Computed values

As measured, Si3N4 (Fd-3m) has a bulk modulus of 308 GPa (cubic spinel (gamma), powder, quoted from earlier experiment). With LDA, we obtain for cubic Si3N4 a bulk elastic modulus of 313 GPa. Calculations on Ba2AlTaO6 in Fm-3m, No. 225 (relaxed from C2/m) with RPBE yield a bulk elastic modulus of 149 GPa. Calculations on ZrTe2 in Pa-3, No. 205 with LDA yield a bulk elastic modulus of 74 GPa. Measurements on unstrained FeS2 (pyrite, Pa-3) find a bulk modulus of 142.7 GPa (298 K, adiabatic, from single-crystal constants). Calculations on FeS2 in Pnnm, No. 58 (using the FeSe2 cell parameters) with PET-OMAD-S (machine-learned potential) yield a bulk elastic modulus of 61 GPa. Calculations on LaScTa2O8 in P2, No. 3 with SevenNet-l3i5+D3(BJ) (machine-learned potential) yield a bulk elastic modulus of 135 GPa. With PBEsol, we obtain for Pb2SnS3 in P-3m1, No. 164 a bulk elastic modulus of 60 GPa. With PBE+D3(BJ), we obtain for CuSnO2 in P4mm, No. 99 a bulk elastic modulus of 35 GPa. Calculations on Mo6PtAl in Pm-3, No. 200 with PBEsol yield a bulk elastic modulus of 268 GPa. Calculations on Hg3SSeTe in Imm2 with PET-OMAD-S (machine-learned potential) yield a bulk elastic modulus of 48 GPa. Calculations on Li2GaAlGe2 in R3m, No. 160 with PBE yield a bulk elastic modulus of 53 GPa. With PET-OMat-S (machine-learned potential), we obtain for CsZrCl3 in P6_3/mmc, No. 194 a bulk elastic modulus of 16 GPa. With vdW-DF-C09, we obtain for ordered Mo0.75W0.25S2 in Pmm2, No. 25 a bulk elastic modulus of 66 GPa.